Simulation summary

Crystal, Symmetry, Case, experiment, Theory, Remark, Theoretical direct band gap [eV]
wurtzite LiF, P63mc, +1% biaxial strain in the (0001) plane, unstrained LiF (Fm-3m): band gap 14.2 eV, PBE0@PBE, -, 10.56
CaTiO3, Pm-3m, fixed SrTiO3 cell, "unstrained CaTiO3 (orthorhombic perovskite, Pnma): smallest direct gap 3.5 eV (Gamma-Gamma, approximate)", HSE06, -, 3.737
LuInO3, R-3, -, -, r2SCAN, -, 3.354
AgBiF4, R-3m, on the lattice of NaBiF4, -, HSE06@PBE, -, 4.212
alpha-CsSO2F, Pnma, "(001) in-plane biaxial strain of -3%, no out-of-plane cell relaxation", -, PBE0@PBE, -, 7.003
chalcopyrite CuGaTe2, -, -, band gap 1.18 eV (chalcopyrite), PBEsol, -, 0.341
T2-MgAl2C2, P-3m1, -2.4% biaxial strain in the (11-20) plane, -, HSE06, -, 3.699
ZrSn3S8, R-3m, "(0001) in-plane biaxial strain of +3%, no out-of-plane cell relaxation", -, GLLB-SC, -, 1.706
SiO2, Ima2, +1% uniaxial strain parallel to [100], "unstrained SiO2 (P42/mnm): optical gap 8.75 eV (single crystal, 290 K, optical absorption threshold)", PBEsol, -, 5.958
BiSeCl, Pnma, -, -, HSE06@PBE, -, 2.416
ZnSiN2, P3m1, (0001) in-plane biaxial strain of +1.2%, -, GW (G₀W₀@PBE), -, 1.639
WMoSe3Te, P3m1, -1.5% uniaxial strain parallel to [1-100], -, GW (G₀W₀@LDA), doubtful, 1.283
CdZnSSe, P3m1, +1.2% biaxial strain in the (0001) plane, "Cd0.5Zn0.5S0.5Se0.5 (wurtzite, P63mc): band gap 2.43 eV (film, 300 K, optical transmission)", HSE06@PBE, -, 1.999
trigonal Se, P3221, -, smallest direct gap 1.95 eV (at an unstated temperature), HSE06@PBE, -, 1.705
MgGeN2, R3m, "+1.5% biaxial strain in the (0001) plane, other dimensions held", "MgGeN2 (Pna21): band gap 4.28 eV (film, optical transmittance)", PBEsol, doubtful: the gap is so narrow that the bands may be crossed or inverted, 0.045
zinc-blende ScN, F-43m, -, "ScN (rock-salt, Fm-3m): smallest direct gap 2.1 eV", HSE06, -, 3.614